Calculated properties

1. Mn3Sn (P63/mmc): BEEF-vdW spin moment of Mn 3.29 μB [observed: ordered moment 2.54 μB (single crystal, for Mn, single-crystal neutron diffraction at 300 K)]
2. D03 Mn3Si: LAK spin moment of Mn 3.57 μB [observed: ordered moment 0.19 μB (single crystal, for Mn, single-crystal neutron diffraction)]
3. B20 MnSi (P213): rev-vdW-DF2 spin moment of Mn 0.95 μB [observed: ordered moment 0.4 μB (B20, for Mn, approximate, low-temperature helical phase)]
4. manganese bromide MnBr2 (P-3m1): revTPSS (remark: it relaxed far from the starting structure) spin moment of Mn 4.43 μB [observed: ordered moment 5 μB (CdI2 type, for Mn)]
5. α-MnS: rVV10 spin moment of Mn 4.07 μB [observed: ordered moment 5 μB (α, for Mn, low temperature, neutron diffraction)]
6. CdCl2-type MnCl2: r²SCANh spin moment of Mn 4.50 μB
7. Ni2In-type MnPtGa: LAK spin moment of Mn 4.14 μB
8. orthopyroxene-type MnGeO3: HSEsol spin moment of Mn 4.18 μB [observed: ordered moment 4.04 μB (orthopyroxene (enstatite type), for Mn, 4.2 K, second Mn sublattice, neutron diffraction)]
9. Cu2MnAl Heusler alloy (Fm-3m): PBE+D3 spin moment of Mn 3.27 μB [observed: ordered moment 4 μB (Heusler, for Mn)]
10. bismuth manganese telluride Bi2MnTe4 (R-3m): optB88-vdW spin moment of Mn 4.24 μB [observed: ordered moment 4.04 μB (for Mn, 10 K, neutron powder diffraction)]
11. half-Heusler MnIrSn: PBE0 spin moment of Mn 4.19 μB
12. cubic perovskite RbMnF3: hybrid DFT (HSE06) spin moment of Mn 4.28 μB
13. BaMn2P2 (I4/mmm): HSE06+D3 spin moment of Mn 4.02 μB [observed: ordered moment 4.2 μB (ThCr2Si2-type tetragonal, powder, for Mn, neutron diffraction)]
14. pyrite-type MnSe2 (Pa-3): PBE0 spin moment of Mn 4.49 μB [observed: ordered moment 5 μB (cubic, for Mn, 4.2 K)]
15. MnPd (Pm-3m): rev-vdW-DF2 spin moment of Mn 3.70 μB [observed: MnPd (CuAuI type, P4/mmm): ordered moment 4.4 μB (for Mn, 298 K, neutron diffraction)]
16. mullite-type BiMn2O5: r²SCANh spin moment of Mn 3.25 μB
17. MnGeP2 (I-42d): revPBE spin moment of Mn 3.60 μB
18. half-Heusler MnPtSn (F-43m): DFT (PBE) spin moment of Mn 3.75 μB [observed: ordered moment 3.52 μB (cubic half-Heusler, for Mn, 2 K, powder neutron diffraction)]
19. crednerite CuMnO2: vdW-DF-cx spin moment of Mn 3.08 μB [observed: ordered moment 3.03 μB (for Mn, roughly, at 4 K, by neutron diffraction, on a powder)]
20. columbite-(Mn) (MnNb2O6): B3LYP spin moment of Mn 4.23 μB
21. D8₈ Mn5Si3: DFT (PBE) spin moment of Mn 2.65 μB [observed: ordered moment 2.3 μB (for Mn, the largest of the sites' moments)]
22. L12 Mn3Ir (Pm-3m): r²SCAN+D4 spin moment of Mn 3.70 μB [observed: ordered moment 2.6 μB (L12 (AuCu3 type), for Mn)]
23. Heusler Ru2MnSi: rev-vdW-DF2 spin moment of Mn 2.91 μB
24. barium manganese antimonide BaMn2Sb2 (I4/mmm): AM05 spin moment of Mn 3.48 μB [observed: ordered moment 3.83 μB (tetragonal ThCr2Si2-type, single crystal, for Mn, 6 K, single-crystal neutron diffraction)]
25. rutile MnF2 (P42/mnm): DFT (PBEsol) spin moment of Mn 4.11 μB [observed: ordered moment 5 μB (rutile, for Mn)]
26. tetragonal Mn2Sb: AM05 spin moment of Mn 2.29 μB [observed: ordered moment 3.87 μB (Cu2Sb type, for Mn, Mn II site)]
27. manganese boride MnB4 (P21/c): DFT (r2SCAN) spin moment of Mn 0.73 μB
28. MnPS3 (C2/m): DFT-LDA spin moment of Mn 0.00 μB [observed: ordered moment 4.43 μB (monoclinic layered, antiferromagnetic, for Mn, neutron powder diffraction)]
29. NaMnF3 (Pnma): r²SCANh spin moment of Mn 4.24 μB
30. Cs2KMnF6 (Fm-3m): DFT (r2SCAN) spin moment of Mn 3.23 μB
31. Mn2O3 (Pbca): revTPSS spin moment of Mn 3.28 μB [observed: ordered moment 3.3 μB (for Mn, 2 K, neutron powder diffraction)]
32. hexagonal YMnO3 (P63cm): rVV10 spin moment of Mn 3.03 μB [observed: ordered moment 3 μB (hexagonal P6_3cm, for Mn, approximate value, below Neel temperature, neutron diffraction)]